formula	symmetry	functional	volume [Å³ per atom]	observed
monoclinic KNiSnO4	C2/m, #12	r²SCAN	14.4	-
hexagonal Ce3AcTe2F8	P-6m2, #187	r²SCAN+U	18.3	-
triclinic Cs2KP7	P1, #1	r²SCAN+rVV10	31.5	-
monoclinic Ba2Sr2Nb2O9	C2/c, #15	r²SCANh	15.0	-
RbMg(O2)3	R-3	r²SCAN	14.0	-
CsCdBS3	Aem2	r²SCAN	28.3	-
cubic Dy2RhAg	Fm-3m, #225	r²SCAN	21.4	-
PSO2F5	P1	r²SCAN+D4	14.5	-
monoclinic BaLaInO4 (barium lanthanum indate)	P21, #4	r²SCAN	16.4	-
trigonal CaBi2O6	P-31m, #162	GGA-PBE	15.3	-
triclinic Tl2CrTiCl6	P1, #1	r²SCAN	26.2	-
tetragonal Cs2LuInCl6	I4/m, #87	r²SCAN+rVV10	33.5	-
cubic LiIr2Sn	Fm-3m, #225	r²SCAN	14.6	-
metavariscite AlPO4·2H2O	-	r²SCAN+rVV10	8.5	volume = 8.68 Å³/atom (diffraction)
hexagonal Ir3Al5	P63/mcm, #193	r²SCAN	14.9	-
monoclinic Li2BaSi2N4	P2/m, #10	HSE	14.2	-
Li5V3O8	P2/m	r²SCAN+U	8.7	-
cubic Cs4AuCl3	Pm-3m, #221	r²SCAN	44.1	-
orthorhombic RbLuHf2O6	Ima2, #46	r²SCAN+rVV10	13.1	-
monoclinic Tl2CoBr4	P21/m, #11	r²SCAN+U+rVV10	31.8	-
orthorhombic Rb9Ni8O17	Imm2, #44	r²SCAN+U	20.0	-
cubic Na2PtIn	F-43m, #216	r²SCAN	19.6	-
beta-zirconium nitride bromide	-	GGA-PBE	21.1	ZrNBr (Pmmn): volume = 21.37 Å³/atom (diffraction)
tetragonal Rb3VNF5	I4/m, #87	r²SCAN+U	19.4	-